First-principles data

When La2BrCl2 (C2/m, monoclinic) is calculated with r2SCAN, the atomic volume is 32.3 Å³/atom. We ran r2SCAN on Cs2RbPbF6 (Fm-3m, cubic) and found that its atomic volume is 23.1 Å³/atom. When MnFeAl (P3m1, trigonal) is calculated with r2SCAN, the atomic volume is 13.2 Å³/atom. We ran PBE on TiFeSi (Ima2, orthorhombic) and found that its atomic volume is 12.9 Å³/atom. In the lab, it shows a volume of 13.23 Å³/atom (diffraction).